DFT results

- θ-Ga2Cu, +3% biaxial strain in the (001) plane: PBEsol calculated Eg 0.00 eV
- WS2 (No. 194), +2.4% biaxial strain in the (0001) plane, other dimensions held: PBE+D3(BJ) lowest q = 0 optical phonon frequency ν_opt (minus sign if imaginary) 26.34 cm-1
- AlGa2P3 (No. 156): PBE+D3(BJ) hole eff. mass (directional harmonic avg.) 0.263 mₑ
- Sn2S3Se (No. 156), +1% biaxial strain in the (0001) plane, other dimensions held: PET-MAD-S 1.6+D3(BJ) (machine-learned potential) strain energy 2.400 meV atom⁻¹, average in-plane stress (tensile positive) 1.579 GPa
- In2SnTe4, ultrathin sheet, on the lattice of SnSc2Te4: PET-MAD-S 1.6 (machine-learned potential) (remark: without LO-TO splitting) highest Γ-point phonon frequency 162 cm-1
- α-MnS (No. 225), on the lattice of MgS: PBE net magnetic moment μ 2.37 μB/atom
- Cu8SeS4Te3 (Cmm2): PET-OMat-S (machine-learned potential) lowest q = 0 optical phonon frequency ν_opt (minus sign if imaginary) -109.2 cm-1
- ZnMg3O4 (No. 10): PBE atomic volume 9.8 A^3/atom
- Ni4Sc3YSb4 (No. 215), at 12 GPa: PBEsol CBM effective mass 0.74 mₑ
- AlRu2Eu2 (No. 64): PBE+U net magnetic moment μ 2.83 μB/atom
- rock-salt InAs (No. 225), +0.8% biaxial strain in the (111) plane: r2SCAN unit-cell parameter a 5.703 Å, density ρ 6.796 g cm⁻³, ⟨dNN⟩ 2.851 Å, shortest center-to-vertex distance in the In coordination polyhedron 2.851 Å, distance from indium to the furthest atom in its first coordination sphere 2.851 Å, out-of-plane strain ε⊥ for the (111) orientation -0.765 %; vs lab value: unstrained InAs (F-43m): density = 5.68 g/cm³ (300 K)
- MnCrB8 (No. 10): LDA mean density of states in a window of roughly ±0.2 eV centred on EF 0.263 states/eV per atom, spin polarization near EF 28.78 %, maximum local spin moment 0.395 μ_B
- AlGa2ScSe6 (No. 8), at 3 GPa: PBE CBM effective mass 0.32 mₑ
- Fe2LaGe2 (No. 139): LDA (VWN) calculated Eg 0.00 eV; vs lab value: band gap = 0 eV (a metal, no gap)
- Mg2SiGeO6 (No. 146), +1.5% biaxial strain in the (0001) plane: LDA unit-cell parameter a 4.894 Å, lattice parameter c 13.38 Å, density ρ 4.404 g cm⁻³, ⟨dNN⟩ 1.854 Å, shortest center-to-vertex distance in the Si coordination polyhedron 1.777 Å, distance from silicon to the furthest atom in its first coordination sphere 1.846 Å
- Mo2S2SeTe (No. 156), -3% biaxial strain in the (0001) plane: GW (G0W0 from LDA) (remark: doubtful) calculated min. direct gap 1.435 eV
- AlScO3 (No. 194): MACE-MPA-0+D3(BJ) (machine-learned potential) heat of formation -3.50 eV per atom
- GeSi3C6 (No. 8), -1.2% biaxial strain in the (010) plane: PBE+D3 calculated Eg 0.00 eV
- VTi (No. 221): MEAM (force field) atomic volume 16.3 A^3/atom
- CaPbF4 (R-3m), -1% biaxial strain in the (0001) plane: WC atomic volume 14.9 A^3/atom
- Mo3Ti3C2N4 (No. 164): r2SCAN mean density of states in a window of roughly ±0.4 eV centred on EF 0.432 states/eV per atom
- Mo3WSe8, sheet: r2SCAN (remark: doubtful: the gap is so narrow that the bands may be crossed or inverted) calculated min. direct gap 0.047 eV
- Nb2CGe (No. 166): PBE atomic volume 14.7 A^3/atom
- HgCd2MgTe4 (No. 6): PBEsol calculated Eg 0.61 eV